- Hf₃Ta₂CrN₆ (P3m1): MACE-MPA-0 (machine-learned potential) V/N 10.7 Å³ per atom
- LuMn₂Sn₂ (I4/mmm): vdW-DF2 (remark: not the ground state) magnetic moment 1.35 μB per atom
- CoNiSn (F4̄3m): WC (remark: not the ground state) V/N 15.4 Å³ per atom [experimental value: CoNiSn (P63/mmc): volume = 12.76 Å³/atom (diffraction)]
- Ag₇Ni₂ (I4/mmm), input structure in space group I4/mmm: r²SCAN calculated band gap E_g 0.00 eV